With r²SCAN, we obtain for WAl5 (P6322) a unit-cell parameter a of 4.869 Å, a c of 8.833 Å, a mass density of 5.838 g/cm3, a mean nearest-neighbour distance of 2.738 Å and an average bond length from W to its 12 closest atoms of 2.773 Å. Experiment gives WAl5 (δ, hexagonal MoAl5-type) a density of 5.71 g/cm³ (X-ray). With r²SCAN, we obtain for AlGaIn2Zr4 (Cmmm) (1/1 SL) a mass density of 6.992 g/cm3, a mean nearest-neighbour distance of 3.064 Å, a unit-cell parameter a of 6.161 Å, a cell length b of 8.600 Å, a c of 6.198 Å and an average bond length from Al to its 12 closest atoms of 3.075 Å. With r²SCAN, we obtain for ScCoBC (Pmm2) (1 + 1 superlattice) an atomic volume of 11.1 Å³/atom. Calculations on M'-gadolinium tantalate with r²SCAN yield a total magnetic moment per atom of 1.17 μB/atom. In experiments on GdTaO4 (C2/c), the saturation moment per atom is 1.147 μB (powder, saturating magnetisation at 2 K and 9 T). Calculations on Pt6SnPb (R-3m) (2 + 2 superlattice) with r²SCAN yield a density of states N(E) averaged over approximately E_F ± 0.4 eV of 0.323 states/eV per atom. Calculations on AgAsGa3PSe2 (Pmm2) (3/3 SL) with r²SCAN yield a formation energy from the elements of -0.49 eV/atom. With TPSSh, we obtain for GdKS2 (R-3m) a calculated bandgap energy of 2.73 eV. Measurements on GdKS2 (R-3m) find an optical gap of 3.76 eV (at room temperature, from photoluminescence excitation spectra, on an Eu-doped single crystal). Calculations on Ba4PbP (P4/mmm) with HSE yield an atomic volume of 43.7 Å³/atom. With r2SCAN+D3(BJ), we obtain for a sheet of Ag2BrI (two monolayers stacked with a 180° twist, iodine over hollow sites) (remark: doubtful) an ionization energy of 6.33 eV. With r²SCAN, we obtain for CaH2Li4P2Pb (Amm2) (1/1 SL) an atomic volume of 15.7 Å³/atom. With DFT-LDA, we obtain for Ta2Si (ditantalum silicide) (I4/mcm) a calculated bandgap energy of 0.00 eV. Experimentally, it has a band gap of 0 eV (metallic, no gap). Calculations on Cd2SSe4Te (C2/m) (1/1 SL) with DFT-LDA yield a formation energy from the elements of -0.17 eV/atom. Calculations on CoNiSi2 (P21) with GGA-PBEsol yield a formation energy from the elements of -0.64 eV/atom. With OFR2, we obtain for A15 triniobium aluminide an atomic volume of 17.1 Å³/atom. Calculations on Heusler NbCo2Al (Fm-3m) with GGA-PBEsol yield a mass density of 7.728 g/cm3, a mean nearest-neighbour distance of 2.551 Å, a unit-cell parameter a of 5.890 Å and an average bond length from Al to its 8 closest atoms of 2.551 Å. Experimentally, it has a = 5.935 Å (L2_1). Calculations on Ir2PdPt2V (C2/m) (1/1 SL) with r2SCAN+SOC (remark: doubtful: it includes the strain energy of another functional's geometry) yield a formation energy from the elements of -0.17 eV/atom.